formula, symmetry, system, functional, remark, result, observed
monoclinic Zr4N3, C2/m, helium in an interstitial position (He_{i}), DFT-r2SCAN, -, binding energy of a single interstitial He atom -2.79 eV; ΔV on adding one He atom 4.8 Å^3; M_tot(host cell + one He atom) − M_tot(host cell) 0.00 μB, -
triclinic Pd13Te2, P-1, -, DFT-r2SCAN, -, incompressibility 159 GPa, -
KGe3As3, Pnma, (001) surface, DFT-r2SCAN, -, ionization potential (IP) 3.31 eV, -
orthorhombic NbSr2O4, Cmce, (100) face, DFT-r2SCAN, -, vacuum work function 2.94 eV, -
tetragonal CuTiZr, I4mm, -, DFT-r2SCAN, -, modulus of rigidity (G) 53 GPa; E 139 GPa, -
Hf2GeSb3, P-4m2, -, r2SCAN+rVV10, -, modulus of rigidity (G) 53 GPa; E 135 GPa, -
GdNiC2, Amm2, (100) surface, DFT-r2SCAN, -, "molecular H2 adsorption energy (DFT, r2SCAN) -0.20 eV", -
rhombohedral Ni3Li2Sb2, R3m, -, r2SCAN+rVV10, -, net magnetic moment μ 0.00 μB per atom, -
AgHg2GaS4, I-42m, -, "r2SCAN+rVV10, for its lowest face", -, E_surf 0.31 J m-2; E_vac − E_VBM for this surface 5.70 eV, -
MgHf2N3, C2/m, -, DFT-r2SCAN, -, density 10.42 g/cm^3; decomposition energy ΔE_d (compound minus competing phases) 29 meV atom⁻¹; cohesive energy E_c 6.55 eV per atom; density of states at the Fermi level 0.21 per eV per atom, -
orthorhombic MnReHf, Amm2, -, DFT-r2SCAN, -, incompressibility 178 GPa, -
La7Bi3N2, I4/mmm, -, r2SCAN+rVV10, -, formation energy from the elements -1.21 eV per atom, -
monoclinic Al5Pd2, C2/c, -, DFT-r2SCAN, -, incompressibility 124 GPa, -
triclinic Mo8HfMn7Sr16O48, P-1, -, r2SCAN+U, the magnetic order is undecided, net magnetic moment μ 0.04 μB per atom, -
trigonal Ga7Fe8AgTe8O48, P312, -, DFT-HSE06, the magnetic order is undecided, largest atom-resolved magnetic moment 4.14 μB; magnetization 0.27 T; FM stabilisation energy against the most favourable competing order -6 meV per magnetic atom, -
orthorhombic AlSr3Sb3, Cmce, -, DFT (LDA), -, net magnetic moment μ 0.00 μB per atom, -
rhombohedral Hf4C3N, R-3m, -, DFT-r2SCAN, -, E_surf for the lowest-energy termination of the most easily formed face 1.81 J m-2; work function of the most stable termination of the lowest-energy surface 3.24 eV, -
tetragonal Al4ZnNi, I4/mcm, "(001) face, NSP calculation", DFT-r2SCAN, -, vacuum work function 4.29 eV, -
CuGa2Te4, I-42m, neutral Cu vacancy, r2SCAN+rVV10, -, change in net magnetic moment per vacancy 0.72 μB, -
Ba2YCu3O7, Pmmm, -, r2SCAN+rVV10, -, modulus of rigidity (G) 69 GPa; E 176 GPa, "shear modulus 63.1 GPa (corrected for porosity, extrapolated to 0 K, by ultrasonic pulse-echo measurement, on a polycrystal), Young's modulus 182 GPa (orthorhombic, 300 K, self-flux grown, AFM force spectroscopy)"
hexagonal Zr5Ge4, P63/mcm, (10-12) face, DFT-r2SCAN, -, specific surface energy 1.77 J m-2, -
trigonal Bi4Pt3Te2, P31m, -, DFT-r2SCAN, on (0001), "r2SCAN potential of zero charge E_pzc -0.50 V; double layer capacitance per unit area, C_dl, from r²SCAN 17.7 μF/cm²", -
tetragonal Bi2O2Se, I4/mmm, (101) face, DFT-r2SCAN, -, specific surface energy 0.45 J m-2, -
orthorhombic LaTe3, Cmcm, -, r2SCAN+rVV10, -, calculated bandgap 0.00 eV, "band gap 0 eV (a metal, no gap)"
SiTeS, P21/c, -, r2SCAN+rVV10, -, atomic volume 29.1 Å³/atom, -
MoSi2-type ReSi2, -, (110) face, r2SCAN+rVV10, -, specific surface energy 0.63 J m-2, -
tetragonal Be2CuRu, P4/mmm, -, DFT-r2SCAN, -, average vacancy-set energy 1.80 eV, -
monoclinic Mo4Y2O15, P21/c, -, DFT-HSE06, -, "calculated smallest direct band-gap energy E_g,dir 4.86 eV; calculated E_g^SOC 4.80 eV", "band gap 3.5 eV (monoclinic, powder, UV-vis diffuse reflectance)"
rhombohedral Mo16YO44, R-3, -, DFT-r2SCAN, -, atomic volume 15.3 Å³/atom, -
monoclinic ordered In0.5GaAl0.5O3, C2/c, -, DFT-r2SCAN, -, density 5.68 g/cm^3; decomposition energy ΔE_d (compound minus competing phases) 40 meV atom⁻¹; cohesive energy E_c 5.14 eV per atom, -
orthorhombic In2Au2Mg, Pmmn, "neutral magnesium vacancy (VMg), under magnesium-rich conditions", DFT-r2SCAN, -, formation enthalpy 1.52 eV, -
TiWSi, Pnma, (001) surface, DFT-r2SCAN, -, vacuum work function 4.50 eV, -